Computed values

1. Hg2SeS in P3m1: r2SCAN+rVV10 volume 27.3 Å³/atom
2. CeAsO3 in P2_1/c, monoclinic: r2SCAN+rVV10 volume 14.1 Å³/atom
3. intermetallic Ti2Ta4Al7 in R-3m, rhombohedral: r²SCAN volume 16.2 Å³/atom
4. strontium calcium oxide SrCa3O4 in Pm-3m, cubic: r²SCAN volume 14.7 Å³/atom
5. scandium cobalt boride Sc2Co21B6 in Fm-3m, cubic: r²SCAN volume 10.1 Å³/atom
6. hafnium titanium gallium antimonide Hf3Ti7Ga3Sb3 in P-62m, hexagonal: r²SCAN volume 18.4 Å³/atom
7. Sc2TiAs2 in P4/nmm, no spin: r²SCAN volume 19.1 Å³/atom
8. cesium silver zirconium telluride CsAgZrTe3 in Cmcm, orthorhombic: r2SCAN+rVV10 volume 33.2 Å³/atom
9. 2H-niobium disulfide: r2SCAN+rVV10 volume 19.6 Å³/atom
10. gallium chromium oxide GaCrO3 in R32, rhombohedral: r²SCAN volume 9.7 Å³/atom
11. β-tantalum oxynitride in P2_1/c, monoclinic: r²SCAN volume 10.7 Å³/atom; vs lab value: volume 10.76 Å³/atom (diffraction)
12. rock-salt barium oxide in Fm-3m, cubic: r2SCAN0 volume 21.0 Å³/atom